Simulation summary

In the lab, KPb2Cl5 (P21/c) shows a band gap of 4.79 eV (monoclinic). With G0W0 from PBE, we obtain for potassium lead chloride (No. 14) (after r2SCAN+rVV10 structural relaxation) (remark: it relaxed far from the starting structure) a theoretical smallest direct gap of 5.48 eV.
Calculations on copper(I) tetrathiophosphate (No. 31) with HSE06 yield a theoretical smallest direct gap of 2.52 eV.
As measured, Tl6SeI4 (P4/mnc) has a band gap of 1.86 eV (tetragonal, direct). With r2SCANh, we obtain for Tl6SeI4 (P4/mnc) a theoretical smallest direct gap of 2.34 eV.
Experimentally, GdAlO3 (Pnma) has an optical gap of 7.08 eV (host exciton energy). Calculations on orthorhombic gadolinium orthoaluminate with PBEsol yield a theoretical smallest direct gap of 3.50 eV.